{"compound": "YBeCCl", "space_group": "Pmmn", "method": "HSE06+D3", "computed E_gap [eV]": 0.39}
{"compound": "Sc₂NS", "space_group": "R-3m", "method": "r²SCAN", "computed E_gap [eV]": 0.00}
{"compound": "NbOI₃", "space_group": "C2", "method": "r²SCAN+rVV10", "computed E_gap [eV]": 1.00}
{"compound": "HfGeTe₄", "space_group": "Pmn2₁", "method": "G0W0 with spin-orbit coupling", "computed E_gap [eV]": 1.04, "experiment": "HfGeTe4 (Cmc21): band gap = 0.6 eV (UV-vis-NIR absorption)"}
{"compound": "TeCl₂", "space_group": "C2", "method": "HSE", "computed E_gap [eV]": 0.85}
{"compound": "rock-salt LuN", "method": "r²SCAN+rVV10", "computed E_gap [eV]": 0.13, "experiment": "band gap = 1.6 eV (rock-salt)"}
{"compound": "Y2Ti3MoO12", "space_group": "P-1", "method": "HSE", "computed E_gap [eV]": 3.95}
{"compound": "MoPN", "space_group": "P3m1", "method": "r²SCAN", "computed E_gap [eV]": 0.86}
{"compound": "lepidocrocite-type VO(OH)", "space_group": "Cmc2₁", "method": "r²SCAN+D4", "computed E_gap [eV]": 0.81}
{"compound": "Y₃GeC", "space_group": "Pm-3m", "method": "r²SCAN+rVV10", "computed E_gap [eV]": 0.00}
{"compound": "CaYOs2Si2", "space_group": "P4mm", "method": "GGA-PBE", "computed E_gap [eV]": 0.00}
{"compound": "Li₆NiSi₂", "space_group": "R-3m", "method": "r²SCAN", "computed E_gap [eV]": 0.00}
{"compound": "Tl₂PbS₂", "space_group": "P-3m1", "method": "HSE", "computed E_gap [eV]": 0.26}
{"compound": "TlGeBr₃", "space_group": "R-3", "method": "GGA-PBE", "computed E_gap [eV]": 3.05}
{"compound": "TeSeO₄", "space_group": "P4₂/m", "method": "HSE", "computed E_gap [eV]": 4.87}
{"compound": "KNa₂Mg₂H₇", "space_group": "I4/mmm", "method": "rev-vdW-DF2", "computed E_gap [eV]": 3.37}